Simulation summary

InMn4NiSe8 [F-43m] / r²SCAN (remark: doubtful) / density of states N(E) averaged over approximately E$_F$ ± 0.4 eV 0.380 states/eV per atom / spin polarization ratio near the Fermi energy 96.71 % / arithmetic mean of the Voigt and Reuss shear moduli 20.98 GPa / Hill-averaged Young's modulus 56.92 GPa / elastic constant C$_{11}$ 81.85 GPa / elastic constant C$_{12}$ 58.23 GPa
Rb2CsNbO4 [Ama2] / LDA / harmonic average of the effective mass of holes over crystal directions 2.474 mₑ
Ag$_2$InS$_2$Se [Cc], ε$_{biax}$ = +1% in the (001) plane / GGA-PBEsol (remark: doubtful: the average over energy may be far from the value at the Fermi level itself, and can even change the other way) / density of states N(E) averaged over approximately E$_F$ ± 0.4 eV 0.460 states/eV per atom
C$_4$SiTa$_2$W [P3m1], +2.25% (0001) biaxial strain, out-of-plane dimension fixed / GGA-PBEsol / density of states N(E) averaged over approximately E$_F$ ± 0.2 eV 0.512 states/eV per atom / strain energy 16.77 meV atom⁻¹ / mean in-plane stress (negative in compression) 9.604 GPa
Ta2Mn3Al [P4/mmm] / GGA-PBEsol / average volume per atom 13.5 Å^3/atom
AuClS$_2$ [C222$_1$], -0.5% strain applied along the [100] axis / HSE06+D3 (remark: doubtful: the k-points may have missed a band edge, or a crossing of bands) / computed E$_g$ 1.74 eV
reidite (ZrSiO4) [I41/a] / r²SCAN / average volume per atom 9.9 Å^3/atom; vs experiment: volume 9.81 Å³/atom (diffraction)
SSb$_4$Sc$_6$Se [C2] / WC / density of states N(E) averaged over approximately E$_F$ ± 0.4 eV 0.423 states/eV per atom
O$_6$ScSr$_2$Ta [P4/mmm] / GGA-PBEsol / average volume per atom 13.2 Å^3/atom
AgBiTe2 [P4/mmm] / WC (remark: doubtful: it includes the strain energy of another functional's geometry) / relative energy E$_{rel}$ (reference: R-3m structure) 103.8 meV atom⁻¹
CaCuMg$_5$Zn [C2/m] / HSE12s / computed E$_g$ 0.00 eV
Hf2RuAl3 [P63/mmc] / HSE / density of states N(E) averaged over approximately E$_F$ ± 0.4 eV 0.540 states/eV per atom / arithmetic mean of the Voigt and Reuss shear moduli 91.48 GPa / Hill-averaged Young's modulus 229.4 GPa / elastic constant C$_{11}$ 248.6 GPa / elastic constant C$_{12}$ 112.5 GPa / elastic constant C$_{13}$ 93.30 GPa